Computed values

Q: What does r2SCAN+rVV10 give for triclinic Ga2Al3Sb3Te3 (space group P1, #1)?
A: The rigidity modulus is 26 GPa and the modulus of elasticity is 64 GPa.

Task: estimate the r²SCAN result for rhombohedral Ge2SeS (space group R3m, #160).
Answer: electron DOS mass 0.88 m0, density of states effective mass of holes mdh 0.36 m0, smallest splitting between the lowest and next conduction bands near the conduction band minimum 0.66 eV, minimum directional electron effective mass 0.18 m0, m*e along the heaviest axis 0.34 m0 and energy of the lowest opposite-spin conduction state above the conduction band minimum 0.00 eV

Task: estimate the r²SCAN result for cubic Fe2Ru2AlSi3 (space group Pn-3m, #224).
Answer: magnetic moment 0.0 Bohr magnetons per atom

Q: What does r²SCAN give for a (013) slab of orthorhombic HoScGa (space group Pnma, #62)?
A: The vacuum work function is 3.5 eV.

Q: What does r²SCAN give for chalcopyrite MgGeSb2?
A: The formation energy from the elements is -0.1 eV per atom.

Q: What does r2SCAN+rVV10 give for Tl3LaS3 (space group P21/m)?
A: The magnetic moment is 0.0 Bohr magnetons per atom.

Q: What does r2SCAN, with independent particles give for cubic Ta2NiRu3Zn2 (space group Pn-3m, #224)?
A: The extinction coefficient k of the film at 365 nm is 3.42 and the film refractive index at 365 nm is 4.01.

Q: What does PBEsol give for Sr4RuSi (space group P4/nmm) (wavelength: 633, thickness: 10)?
A: The yellowness (b*) is 9, the metric chroma (C*) is 9, the planar-surface αs is 43 %, the daylight transmittance at a film thickness of 10 nm is 52 %, the hyperbolic bandwidth is 0.00 eV and the reflectivity difference ΔR between polarisations at λ = 633 nm is 5 points.

Task: estimate the r2SCAN+rVV10 result for a (113) slab of orthorhombic Hf2Si3 (space group Pmmn, #59).
Answer: E_surf 1.9 J m⁻²

In the lab, Cd0.5Zn0.5S0.5Se0.5 (wurtzite, P63mc) shows a band gap of 2.43 eV (film, 300 K, optical transmission).
Task: estimate the HSE06 result for CdZnSeS (space group P3m1).
Answer: calculated Eg (direct) 2.29 eV

Q: What does r²SCAN give for tetragonal Pt2SeI2 (space group I41/amd, #141)?
A: The atomic volume is 35 Å3/atom.

Q: What does r2SCAN+rVV10 give for monoclinic SnGeSe2 (space group P21/c, #14)?
A: The formation energy from the elements is -0.3 eV per atom.